DFT results

Task: estimate the GFN1-xTB (tight binding) result for AlB3N3As (Imm2, orthorhombic) (remark: doubtful: it relaxed to a cell whose proportions differ from the given one's by over 8%).
Answer: wavenumber of the lowest-lying optical phonon at the Brillouin zone centre (negative if imaginary) -185.8 cm^-1

Q: What does GW (G₀W₀@PBE) give for cubic barium chloride (Fm-3m, cubic)?
A: The calculated minimum direct energy gap is 7.917 eV.

Task: estimate the SevenNet-l3i5 (machine-learned potential) result for V3WO8 (P2/m, monoclinic) (remark: doubtful: it relaxed to a cell whose proportions differ from the given one's by over 8%).
Answer: wavenumber of the lowest-lying optical phonon at the Brillouin zone centre (negative if imaginary) 82.88 cm^-1

Task: estimate the WC result for SnSi5C3Ge3 (P3m1) (remark: doubtful: it includes the strain energy of another functional's geometry).
Answer: formation enthalpy 0.4 eV atom⁻¹

Q: What does DFT-PBEsol give for BeZnSe2 (P3m1, trigonal)?
A: The volume is 20 Å³ per atom.

Task: estimate the PET-OMAD-S (machine-learned potential) result for Ca2YInTe5 (P21, monoclinic) (remark: without LO-TO splitting).
Answer: ω_max(Γ) 212 cm^-1

Q: What does SevenNet-l3i5 (machine-learned potential) give for WMo2 (Fmmm, orthorhombic) (under biaxial strain of -1.5% in the (001) plane)?
A: The wavenumber of the lowest-lying optical phonon at the Brillouin zone centre (negative if imaginary) is 84.94 cm^-1.

Q: What does DFT-PBE give for CaFe2ZrO6 (R3, rhombohedral)?
A: The net spin moment is 0.0 Bohr magnetons per atom.

Task: estimate the DFT-PBEsol result for HfWO4 (P4/mmm) (+2% biaxial strain in the (110) plane).
Answer: volume 10 Å³ per atom

Q: What does DFT (r2SCAN) give for CoPtNi6 (Pmm2, orthorhombic)?
A: The density of states N(E) averaged over approximately E_F ± 0.2 eV is 1.284 states/eV per atom, the spin polarization near the Fermi level is -78.05 % and the highest spin moment of any atom is 2.113 μ_B.

Task: estimate the DFT-PBE result for InGa2As3 (Imm2, orthorhombic) (+3% uniaxial strain parallel to [001]).
Answer: wavenumber of the lowest-lying optical phonon at the Brillouin zone centre (negative if imaginary) 58.49 cm^-1

Q: What does PW91 give for Ti2ZrMoSi4 (Pm) (-3% uniaxial strain along [001], other dimensions held)?
A: The density of states N(E) averaged over approximately E_F ± 0.2 eV is 0.557 states/eV per atom.

Q: What does DFT (LDA) give for NbSi4C3Ge2 (P3m1, trigonal)?
A: The density of states N(E) averaged over approximately E_F ± 0.2 eV is 0.383 states/eV per atom.

Q: What does optB88-vdW give for NbSe2 (niobium diselenide) (P63/mmc, hexagonal) (at 1 gigapascals)?
A: The density of states N(E) averaged over approximately E_F ± 0.2 eV is 0.866 states/eV per atom.

Q: What does r2SCAN+rVV10 give for SnSeTe (P3m1, trigonal) (keeping the PtSeTe lattice)?
A: The second-order elastic constant C13 is 130.9 GPa, the second-order elastic constant C33 is 144.4 GPa, the second-order elastic constant C44 is 26.44 GPa, the ν (Hill average) is 0.453, the isotropic aggregate V_P is 4.343 km/s and the isotropic aggregate V_S is 1.272 km/s.

Q: What does DFT-PBEsol give for Na6ZnSn2 (C2/m, monoclinic) (under biaxial strain of -0.8% in the (010) plane)?
A: The volume is 27 Å³ per atom.
Experiment gives unstrained Na6ZnSn2 (C2/m) a volume of 28.26 Å³/atom (293 K, diffraction).

Task: estimate the MACE-MPA-0 (machine-learned potential) result for Ti5C2N3 (R-3m) (+1% biaxial strain in the (0001) plane).
Answer: volume 10 Å³ per atom

Task: estimate the DFT-PBE result for L12 MnPd3.
Answer: elastic Debye temperature θ_D 319.5 K

Task: estimate the MACE-MPA-0 (machine-learned potential) result for orthorhombic LaInO3 (Pnma) (-1.5% uniaxial strain along [010]).
Answer: volume 14 Å³ per atom
In experiments on unstrained LaInO3 (Pnma), the volume is 13.97 Å³/atom (295 K, diffraction).

Task: estimate the PET-OMAD-S (machine-learned potential) result for NaScSTe (P2/m, monoclinic) (Pm atomic arrangement with 67% mixed pairs).
Answer: E − E(R3m order, 33% unlike pairs) 191.9 meV/atom

Q: What does revPBE give for YGaAl2N4 (P-42m, tetragonal)?
A: The calculated minimum direct energy gap is 2.651 eV.

Task: estimate the DFT-PBEsol result for In3GaO6 (R3, rhombohedral) (under biaxial strain of -0.75% in the (0001) plane).
Answer: volume 12 Å³ per atom

Task: estimate the MACE-MPA-0 (machine-learned potential) result for CoPt2Si6 (P-3m1, trigonal).
Answer: formation enthalpy -0.4 eV atom⁻¹

Q: What does DFT (r2SCAN) give for NaNiO2 (P-1)?
A: The calculated energy band gap is 0.2 eV.

Task: estimate the DFT-PBEsol result for CoCu (P63/mmc, hexagonal) (under biaxial strain of +0.5% in the (0001) plane).
Answer: volume 11 Å³ per atom

Q: What does DFT (LDA) give for HgTe (mercury telluride) (P6422, hexagonal)?
A: The wavenumber of the lowest-lying optical phonon at the Brillouin zone centre (negative if imaginary) is -33.13 cm^-1.

Q: What does PET-OMat-S (machine-learned potential) give for B1 rubidium fluoride?
A: The volume is 24 Å³ per atom.
Experiment gives RbF (Fm-3m) a volume of 22.43 Å³/atom (diffraction).

Task: estimate the DFT-PBE result for alpha-zirconium (+3% (10-10) biaxial strain, out-of-plane dimension fixed).
Answer: wavenumber of the lowest-lying optical phonon at the Brillouin zone centre (negative if imaginary) 75.91 cm^-1

Task: estimate the DFT-PBE result for SnGe (P63/mmc, hexagonal) (remark: doubtful: it includes the strain energy of another functional's geometry).
Answer: energy relative to zinc blende 171.2 meV/atom

Q: What does DFT-PBEsol give for NbTi3O8 (Immm, orthorhombic)?
A: The volume is 11 Å³ per atom.

Task: estimate the SCAN result for K3TaO8 (I-42m, tetragonal) (under biaxial strain of -0.8% in the (001) plane).
Answer: electron effective mass m* 1.53 m₀

Q: What does PET-OMat-S (machine-learned potential) give for Sc2GaAlN4 (R3m, rhombohedral)?
A: The polycrystalline shear modulus in the Voigt-Reuss-Hill approximation is 123.7 GPa, the Young's modulus (Voigt–Reuss–Hill average) is 308.4 GPa, the second-order elastic constant C11 is 404.9 GPa, the second-order elastic constant C12 is 120.1 GPa, the second-order elastic constant C13 is 82.58 GPa and the second-order elastic constant C33 is 445.7 GPa.